formula  space group  case  method  remark  result  experiment
Ge<sub>3</sub>Sb<sub>2</sub>SeTe<sub>5</sub>  R3m  -  optB88-vdW  doubtful: it includes the strain energy of another functional's geometry  ΔH<sub>f</sub> -0.10 eV atom⁻¹  -
CuAg<sub>2</sub>Pd  I4/mmm  -  PET-MAD-S 1.6 (machine-learned potential)  -  average volume per atom 15.3 Å³/atom  -
stannite CZTS  -  -  B3PW91  -  average volume per atom 20.3 Å³/atom  Cu2ZnSnS4 (I-4): volume = 20.02 Å³/atom (293 K, diffraction)
K<sub>4</sub>AuBr<sub>2</sub>Cl  P2/m  on the lattice of Rb4AuBr2Cl  r²SCAN  without LO-TO splitting  top zone-centre optical mode 127 cm⁻¹  -
CuAgAl<sub>2</sub>O<sub>4</sub>  I-4  -  r²SCAN  -  frequency of the highest optical mode at Γ in the computed cell 808.3 cm⁻¹  -
AgCuCdGeSe4  I-4  -  GGA-PBEsol  without LO-TO splitting  top zone-centre optical mode 257 cm⁻¹  -
MoNbRuCu  P2/m  -  GGA-PBEsol  -  ν<sub>H</sub> 0.343; aggregate compressional wave velocity V<sub>P</sub> 5.898 km s⁻¹; isotropic aggregate V<sub>S</sub> 2.885 km s⁻¹; elastic-constant Debye temperature T<sub>D</sub> 396.7 K  -
Pb<sub>3</sub>HgSe<sub>2</sub>Te<sub>2</sub>  R-3m  -  PET-OMAD-S (machine-learned potential)  -  average volume per atom 29.2 Å³/atom  -